DFT results

Task: estimate the r2SCAN result for ScHfPb (P4/nmm).
Answer: volume 23.9 Å³/atom

Task: estimate the PBEsol result for MgBeZn3Se5 (Imm2).
Answer: volume 21.9 Å³/atom

Task: estimate the r2SCAN result for CrNiSi (Pnma) (spins 90° spiral) (remark: doubtful).
Answer: volume 12.4 Å³/atom

Q: What does r2SCAN give for CaAuP (P63/mmc)?
A: The volume is 20.8 Å³/atom.
Experiment gives it a volume of 20.47 Å³/atom (diffraction).

Task: estimate the PBEsol result for FeCu2Al4 (R-3m) (R-3m atomic arrangement with 50% mixed pairs).
Answer: volume 13.5 Å³/atom

Task: estimate the OFR2 result for Nb6MnMg (Pm-3) (uniaxial strain ε = -0.8% along [111]).
Answer: volume 16.8 Å³/atom

Q: What does PBEsol give for Pd2Ag (I4/mmm)?
A: The volume is 15.2 Å³/atom.

Task: estimate the PBEsol+D3 result for MgLi2SiS4 (I-42m).
Answer: volume 19.3 Å³/atom

Task: estimate the HSE06 result for Ru2PtAl4 (R-3m).
Answer: volume 14.7 Å³/atom

Q: What does PBEsol give for rock-salt yttrium nitride (Fm-3m)?
A: The volume is 14.2 Å³/atom.
In the lab, it shows a volume of 14.50 Å³/atom (diffraction).

Task: estimate the PBEsol result for Hf8NiCo3 (P4/mmm).
Answer: volume 17.0 Å³/atom

Q: What does rVV10 give for La4HF3Cl8 (Imm2) (1.5 GPa)?
A: The volume is 22.6 Å³/atom.

Q: What does PET-OMat-S (machine-learned potential) give for CdMg5Te6 (P3m1)?
A: The volume is 34.9 Å³/atom.

Task: estimate the PBEsol result for Cd2SnPbPAs3 (P1) (biaxial ε∥ = +2%, (001) plane).
Answer: volume 28.4 Å³/atom

Task: estimate the PBEsol result for Ba3FeTa2O9 (P-3m1) (biaxial ε∥ = +1.5%, (0001) plane).
Answer: volume 13.7 Å³/atom

Q: What does PBEsol give for WVO4 (I41md) (uniaxial strain ε = -1.5% along [100])?
A: The volume is 10.3 Å³/atom.

Q: What does MACE-MPA-0 (machine-learned potential) give for Lu2Cu2SrPbS6 (Amm2) (uniaxial strain ε = -1.5% along [100])?
A: The volume is 21.0 Å³/atom.

Task: estimate the PBEsol result for Mo2Ga2C (P63/mmc) (uniaxial strain ε = +0.8% along [0001]).
Answer: volume 14.3 Å³/atom

Q: What does PBEsol give for Cd4Se3Te (Cm) (biaxial ε∥ = +2.4%, (100) plane)?
A: The volume is 30.5 Å³/atom.

Task: estimate the PET-OMat-S (machine-learned potential) result for Co5Cu4 (I4/mmm).
Answer: volume 11.3 Å³/atom

Task: estimate the LDA result for Ti6NiAl (Pm-3).
Answer: volume 14.7 Å³/atom

Q: What does r2SCAN give for Ca2AuP (Cmcm)?
A: The volume is 26.6 Å³/atom.

Q: What does r²SCAN+D3(BJ) give for C6H14N4O4S2 (P-1)?
A: The volume is 10.0 Å³/atom.
As measured, C6H14N4O4S2 (P-1) has a volume of 10.85 Å³/atom (300 K, diffraction).

Q: What does PBEsol give for Zr4NbCN4 (R3m) (+2.4% biaxial strain in the (0001) plane)?
A: The volume is 12.1 Å³/atom.

Task: estimate the PBEsol result for Pt7LiCu4 (Pmm2).
Answer: volume 13.7 Å³/atom

Task: estimate the CHGNet 0.3.0 (machine-learned potential) result for 2H-zinc sulfide (biaxial ε∥ = +1.5%, (11-20) plane).
Answer: volume 20.6 Å³/atom
Experimentally, unstrained ZnS (P63mc) has a volume of 19.81 Å³/atom (diffraction).

Q: What does r²SCAN+D3(BJ) give for C26H10F2N4S2 (P-1) (at 1 GPa)?
A: The volume is 10.3 Å³/atom.
In the lab, C26H10F2N4S2 (P-1) at ambient pressure shows a volume of 11.63 Å³/atom (298 K, diffraction).

Task: estimate the PET-OMat-S (machine-learned potential) result for C38-type manganese aluminum germanide (uniaxial strain ε = +0.5% along [100]).
Answer: volume 14.9 Å³/atom
Experiment gives unstrained MnAlGe (P4/nmm) a volume of 15.15 Å³/atom (diffraction).

Q: What does PBEsol give for SbGaO2Se (P4mm) (biaxial ε∥ = -1.5%, (001) plane)?
A: The volume is 16.0 Å³/atom.

Q: What does BLYP give for lithium (I4/mmm)?
A: The volume is 20.0 Å³/atom.
In the lab, Li (Im-3m) shows a volume of 21.63 Å³/atom (293 K, diffraction).

Q: What does r2SCAN give for strontium aluminate (P21/m)?
A: The volume is 11.1 Å³/atom.
Experiment gives SrAl2O4 (P21) a volume of 13.71 Å³/atom (diffraction).

Q: What does PET-OMat-S+D3(BJ) (machine-learned potential) give for La2PbI2 (R-3m) (biaxial ε∥ = -1%, (001) plane)?
A: The volume is 39.0 Å³/atom.